Computed values

WCl6 in R-3 (at 4 GPa) was studied in TASK, where its calculated min. direct gap equals 2.043 eV.
Rb2BeO2 in I4/mmm (on the lattice of K2BeO2) was studied in evGW@r2SCAN, where its calculated min. direct gap equals 6.125 eV.
KTaO3 in R-3 was studied in DSH, where its calculated min. direct gap equals 8.074 eV. In the lab, KTaO3 (Pm-3m) shows a smallest direct gap of 4.15 eV (295 K, spectroscopic ellipsometry).
Within GW (G0W0@PBEsol), Ga2TeS in P-3m1 (+4.5% shear strain between [1-100] and [0001]) is found to have a calculated min. direct gap of 1.493 eV.